Crystal & Space group & System & Theory & Remark & Maximum zone-center phonon frequency (no LO-TO splitting) [cm-1] & experimental value \\
\hline
L12 Rh$_{3}$Ta & Pm$\bar{3}$m & +6.75% shear, axes [110] and [001] & PET-OMat-S (machine-learned potential) & without LO-TO splitting & 254 & - \\
Cr$_{2}$SiMoC$_{4}$ & P3m1 & - & GGA-PBEsol & without LO-TO splitting & 783 & - \\
C$_{5}$Sb$_{4}$ & R3c & - & r2SCAN+D3(BJ) & without LO-TO splitting & 1189 & - \\
rhombohedral molybdenum(IV) sulfide & - & pressure: 4 GPa & PET-MAD-S 1.6+D3(BJ) (machine-learned potential) & without LO-TO splitting & 447 & MoS2 (P63/mmc) at ambient pressure: highest zone-centre phonon = 470 cm⁻¹ (300 K, infrared reflectivity) \\
Ir$_{2}$Sc$_{3}$Hf & Fmm2 & - & HSE & without LO-TO splitting & 240 & - \\
Pb$_{2}$MgSSe$_{2}$ & Cmc2$_{1}$ & - & GGA-PBEsol & without LO-TO splitting & 275 & - \\
MoPt2-type Pt$_{2}$W & - & - & EAM (force field) & without LO-TO splitting & 135 & - \\
Ag4TiTe4 & I-42m & - & GGA-PBEsol & without LO-TO splitting & 245 & - \\
V$_{2}$B$_{3}$ & Cmcm & - & PET-OMat-S (machine-learned potential) & without LO-TO splitting & 909 & - \\
CuNi$_{2}$Mg$_{3}$ & Cmmm & - & GGA-PBEsol & without LO-TO splitting & 307 & - \\
Pb$_{2}$ZrS$_{5}$Se & P3m1 & - & r2SCAN+D3(BJ) & without LO-TO splitting & 317 & - \\
ZnCd$_{2}$Mg & Fm$\bar{3}$m & - & LDA & without LO-TO splitting & 210 & - \\
SnSi3C6 & Cm & at 10 GPa & PET-OMat-S (machine-learned potential) & without LO-TO splitting & 1068 & - \\
ZnHgMgSe$_{3}$ & P3m1 & (11$\bar{2}$0) in-plane biaxial strain of -3% & PET-MAD-S 1.6 (machine-learned potential) & without LO-TO splitting & 314 & - \\
RbCs$_{3}$As$_{4}$H$_{4}$ & P1 & pressure: 3 GPa & r²SCAN & without LO-TO splitting & 2041 & - \\
ZrPtSi & F-43m & - & r²SCAN & without LO-TO splitting & 264 & - \\
ZrHf$_{3}$N$_{4}$ & Cmmm & - & GGA-PBEsol & without LO-TO splitting & 538 & - \\
calcite calcium carbonate & - & pressure: 4 GPa & GGA-PBEsol & without LO-TO splitting & 1456 & CaCO3 (calcite, R-3c): highest zone-centre phonon = 1440 cm⁻¹ (powder, film, micro-Raman) \\
In$_{5}$As$_{4}$Sb & R3m & pressure: 2 GPa & r²SCAN & without LO-TO splitting & 232 & - \\
TiZr$_{2}$MoN$_{4}$ & Cmmm & - & MACE-MPA-0 (machine-learned potential) & without LO-TO splitting & 539 & - \\
PtSnS$_{3}$Se & Cm & - & rVV10 & without LO-TO splitting & 305 & - \\
NiAs-type CuSn & - & - & PET-MAD-S 1.6 (machine-learned potential) & without LO-TO splitting & 224 & - \\
HgCdS$_{2}$ & R3m & pressure: 4.5 GPa & GGA-PBEsol & without LO-TO splitting & 320 & - \\
NiO$_{2}$ (nickel dioxide) & P6$_{3}$mc & +1.5% equibiaxial strain in (0001), other strain components zero & r2SCAN+D3(BJ) & without LO-TO splitting & 675 & - \\
MoGe & Pm$\bar{3}$m & - & PET-OMat-S (machine-learned potential) & without LO-TO splitting & 191 & - \\
WOI4 & I4/m & - & r2SCAN+rVV10 & without LO-TO splitting & 473 & - \\
ScHf$_{2}$N & P6$_{3}$/mmc & -1.2% axial strain in the [11$\bar{2}$0] direction & r²SCAN & without LO-TO splitting & 491 & - \\
InPtCu$_{2}$ & I4/mmm & - & GGA-PBEsol & without LO-TO splitting & 210 & - \\
BiN2F5 & Immm & - & rVV10 & without LO-TO splitting & 2323 & - \\
In2Ga2AsP2Sb & P2 & -2% biaxial strain in the (100) plane & GGA-PBEsol & without LO-TO splitting & 320 & - \\
GaAl$_{2}$Lu$_{2}$N$_{5}$ & R$\bar{3}$m & -2.4% axial strain in the [1$\bar{1}$00] direction & r²SCAN & without LO-TO splitting & 742 & - \\
rhombohedral sulphur & R$\bar{3}$ & pressure: 2 GPa & HSE06+D3 & without LO-TO splitting & 497 & S (R-3) at ambient pressure: highest zone-centre phonon = 471 cm⁻¹ (183 K, Raman) \\